With LAK, we obtain for In<sub>2</sub>CdSe<sub>4</sub> (No. 121) a calculated min. direct gap of 1.472 eV. As measured, In2CdSe4 (α, P-42m) has a smallest direct gap of 1.64 eV (optical absorption).
With GGA-PBEsol, we obtain for BaSnZr2O6 (Pmm2) a mean atomic volume of 14.5 A^3/atom.
Calculations on ordered TiMoGe<sub>1.5</sub>Si<sub>2.5</sub> (No. 38) with r²SCAN yield a formation energy from the elements of -0.29 eV per atom.
Calculations on Sn<sub>6</sub>C (No. 163) (lattice parameters set to Sn<sub>6</sub>O values) with rev-vdW-DF2 (remark: doubtful) yield a near-Fermi-level density of states (DOS, window half-width ≈ 0.4 eV) of 0.523 states/eV per atom.
With PET-MAD-S 1.6+D3(BJ) (machine-learned potential), we obtain for NaK<sub>5</sub>S<sub>3</sub> (No. 189) a wavenumber of the lowest-lying optical phonon at the Brillouin zone centre (negative if imaginary) of -76.31 cm^-1.
With GGA-PBE, we obtain for a 2D sheet of Nb<sub>2</sub>TaS<sub>6</sub> a work function Φ of 5.39 eV.
With PET-OMat-S (machine-learned potential), we obtain for Ni<sub>2</sub>PtCoSi<sub>4</sub> (No. 6) a formation energy from the elements of -0.54 eV per atom.
With GGA-PBE, we obtain for PbMg2SSe2 (P-3m1) a mean atomic volume of 22.8 A^3/atom.
With PET-OMat-S (machine-learned potential), we obtain for NaAuTe (P63/mmc) a mean atomic volume of 27.9 A^3/atom. In experiments on it, the volume is 25.54 Å³/atom (diffraction).
Calculations on Al<sub>2</sub>Ga<sub>4</sub>SbPAs<sub>4</sub> (No. 5) ((001) biaxial strain, ε<sub>∥</sub> = +2%, ε<sub>⊥</sub> = 0) with GGA-PBEsol yield a hole effective mass (harmonic mean over directions) of 0.083 m_0, a strain energy E<sub>s</sub> of 8.284 meV atom⁻¹ and an average in-plane stress (σ<sub>xx</sub> + σ<sub>yy</sub>)/2 (tensile > 0) of 2.852 GPa.
Calculations on ordered In<sub>0.5</sub>GaAl<sub>0.5</sub>O<sub>3</sub> (No. 146) (uniaxial strain ε = -1.5% along [1-100]) with r²SCAN yield a calculated min. direct gap of 3.225 eV.
Calculations on Ba3ZrTi2Se9 (P4mm) (+2.4% biaxial strain in the (100) plane, other dimensions held) with GGA-PBEsol yield a near-Fermi-level density of states (DOS, window half-width ≈ 0.4 eV) of 0.256 states/eV per atom, a strain energy E<sub>s</sub> of 11.06 meV atom⁻¹ and an average in-plane stress (σ<sub>xx</sub> + σ<sub>yy</sub>)/2 (tensile > 0) of 2.671 GPa.
Calculations on ordered Hf<sub>0.5</sub>Zr<sub>0.5</sub>NbW (No. 51) with PET-OMAD-S (machine-learned potential) yield a bulk modulus of 171 GPa.
Calculations on ZnO with GW (G₀W₀@PBE) yield a calculated energy gap of 1.97 eV. Experiment gives it a band gap of 3.4 eV (0 K).
Calculations on B2 CuSc with GGA-PBE yield a bulk modulus of 89 GPa.
Calculations on K4ZnAs2 (#20) with WC yield a formation energy from the elements of -0.47 eV per atom.
With GW (G₀W₀@PBEsol), we obtain for GaN (uniaxial strain ε = +2.4% along [1-100]) a calculated energy gap of 2.92 eV. Experiment gives unstrained GaN (wurtzite, P63mc) a band gap of 3.42 eV.
Calculations on MgZn2O3 (I-4m2) (+2.4% biaxial strain in the (001) plane, other dimensions held) with vdW-DF-C09 yield a strain energy E<sub>s</sub> of 11.72 meV atom⁻¹ and an average in-plane stress (σ<sub>xx</sub> + σ<sub>yy</sub>)/2 (tensile > 0) of 6.183 GPa.
With LDA, we obtain for PtSSe (No. 12) (remark: doubtful: the result may owe much to the strain of another method's geometry) a near-Fermi-level density of states (DOS, window half-width ≈ 0.2 eV) of 0.163 states/eV per atom.
With GGA-PBE, we obtain for ZrLa<sub>2</sub>CaO<sub>6</sub> (No. 14) a calculated energy gap of 3.14 eV.
Calculations on AgSe<sub>2</sub>NbO<sub>7</sub> (No. 63) with r²SCAN yield a calculated energy gap of 1.75 eV. When it is measured, the band gap is 3.12 eV (powder, 295 K, diffuse reflectance).
Calculations on SnSrO<sub>3</sub> (No. 74) (biaxially strained by +1.5% in the (001) plane) with GGA-PBE yield a distance from Sn to its farthest first-shell neighbor of 2.110 Å and a (001) out-of-plane strain of -0.983 %.
Calculations on InAlAs2 (Pmn21) (on the lattice of GaAlAs2) with r²SCAN yield a mean nearest-neighbour distance of 2.409 Å and an average distance from the In site to its 4 nearest neighbors of 2.540 Å.
Calculations on PdPt5GeSi5 (Pm) with PET-OMat-S (machine-learned potential) yield a formation energy from the elements of -0.54 eV per atom.